{"formula": "H2TeO4 (metatelluric acid)", "sg": "P212121", "case": "biaxially strained by -2.25% in the (001) plane, cell otherwise fixed", "xc": "PBE0@PBE", "calculated bandgap [eV]": 4.29}
{"formula": "NaLaTi2O6", "sg": "P4/mmm", "xc": "DFT (PBEsol)", "calculated bandgap [eV]": 1.95}
{"formula": "PbGeAs2", "sg": "R3m", "xc": "revPBE+D3(BJ)", "calculated bandgap [eV]": 0.00}
{"formula": "CuPt-ordered InAlP2", "sg": "R3m", "case": "at 0.5 GPa", "xc": "MS2", "calculated bandgap [eV]": 1.66, "measured": "Al0.5In0.5P (alloy, F-43m): smallest direct gap = 2.69 eV (film, 5 K)"}
{"formula": "La3Re2O10", "sg": "C2/m", "case": "(001) in-plane biaxial strain of -2.25%", "xc": "DFT (PBE)", "calculated bandgap [eV]": 0.00}
{"formula": "HfZrTe2Se2", "case": "2D slab, biaxially strained in plane by -0.8%", "xc": "hybrid DFT (HSE06)", "remark": "doubtful: the step to a band edge, which was taken from another method's bands, may not hold here", "calculated bandgap [eV]": 0.00}
{"formula": "GdNi", "sg": "Cmcm", "xc": "DFT (PBE)", "calculated bandgap [eV]": 0.00}
{"formula": "LiNbO3-type lithium tantalate", "case": "(0001) in-plane biaxial strain of +0.5%", "xc": "PBE0@PBE", "calculated bandgap [eV]": 6.25, "measured": "unstrained LiTaO3 (R3c): band gap = 4.5 eV (UV absorption edge)"}
{"formula": "SnWO5", "sg": "Pm", "case": "at 8 GPa", "xc": "DFT (PBE)", "calculated bandgap [eV]": 0.42}
{"formula": "Pb2ZrNbO6", "sg": "Pmm2", "xc": "DFT (PBEsol)", "calculated bandgap [eV]": 0.00}
{"formula": "Zn2Al2O5", "sg": "P63/mmc", "case": "(10-10) in-plane biaxial strain of -2%", "xc": "DFT (LDA)", "calculated bandgap [eV]": 2.36}
{"formula": "MgZnO2", "sg": "R3m", "case": "(0001) in-plane biaxial strain of +1%", "xc": "DFT (r2SCAN)", "calculated bandgap [eV]": 2.09, "measured": "Mg0.5Zn0.5O (alloy): band gap = 4.5 eV (film)"}
{"formula": "α-quartz-type carbon dioxide", "case": "at 2.5 GPa", "xc": "HSE06@PBE", "calculated bandgap [eV]": 8.60}
{"formula": "zinc-blende InP", "sg": "F-43m", "xc": "hybrid DFT (HSE06)", "calculated bandgap [eV]": 1.05, "measured": "band gap = 1.35 eV (300 K)"}
{"formula": "HfSnGe2O8", "sg": "Cm", "xc": "DFT (r2SCAN)", "calculated bandgap [eV]": 2.74}
{"formula": "MoSTe", "sg": "P-3m1", "xc": "PBE+D3(BJ)", "remark": "doubtful: the gap is so narrow that the bands may be crossed or inverted", "calculated bandgap [eV]": 0.03}